Calculated properties

GGA-PBE gives TiTaAl2 [Pmmm] (6 GPa) a V/N of 15.8 Å³/atom. GGA-PBEsol predicts that LuVGe4 [F222] has a heat of formation of -0.29 eV per atom. AM05 predicts that Cd3B2Sn3C2 [P-6m2] has a V/N of 17.5 Å³/atom. GGA-PBE gives LiAg3 [Cmmm] (keeping the AuAg3 lattice) an electronic density of states near the Fermi level (within about 0.2 eV) of 0.306 states/eV per atom and a mean Fermi velocity ⟨vF⟩ of 10.53 10⁵ m/s. GGA-PBEsol predicts that TiNiGe [P4/nmm] has an electronic density of states near the Fermi level (within about 0.2 eV) of 0.499 states/eV per atom. revTPSS gives ordered Sn0.1875Si0.3125Ge0.5 [Cm] (Cm site ordering, fraction of unlike pairs = 50%) (remark: doubtful: it includes the strain energy of another functional's geometry) a heat of formation of 0.06 eV per atom. CHGNet 0.3.0 (machine-learned potential) predicts that Pb3Sn3WO12 [R3] has a V/N of 14.4 Å³/atom. r²SCAN gives Na6SbBi [P-6m2] a calculated band gap Eg of 0.60 eV. MACE-MPA-0 (machine-learned potential) predicts that FeAg [P4/mmm] (remark: without LO-TO splitting) has a highest phonon wavenumber at q = 0 (without LO–TO splitting) of 211 cm-1. GGA-PBE gives ordered AuAl1.25Ga0.75 [P-42m] (P-42m site ordering, fraction of unlike pairs = 42%) a calculated density of 8.269 g/cm³, a mean NN distance of 2.623 Å, an a of 6.123 Å and a lattice constant c of 6.064 Å. PBEsol+D3 gives AlN [P63/mmc] a lowest Γ-point phonon frequency excluding acoustic modes (imaginary reported as negative) of 207.0 cm-1. PBE0 gives rhombohedral LaAlO3 a calculated lowest direct band-gap energy E_dir of 6.134 eV. In experiments on it, the band gap is 5.6 eV (single crystal, optical measurement). r²SCAN predicts that Tl3GeF7 [P4/mbm] (+0.8% biaxial strain in the (001) plane) has a directionally averaged hole effective mass (harmonic mean) of 1.194 m0, a ΔE vs. the undeformed cell of 0.041 meV/atom and a mean in-plane stress (negative in compression) of 0.369 GPa. GGA-PBE gives ordered In0.8Al0.2Sb [R3m] a heat of formation of -0.12 eV per atom. revTPSS predicts that CsBaClI2 [Pmmm] has a calculated band gap Eg of 3.76 eV. PBEsol+D3 predicts that GaBP2 [R3m] has a lowest Γ-point phonon frequency excluding acoustic modes (imaginary reported as negative) of 116.8 cm-1.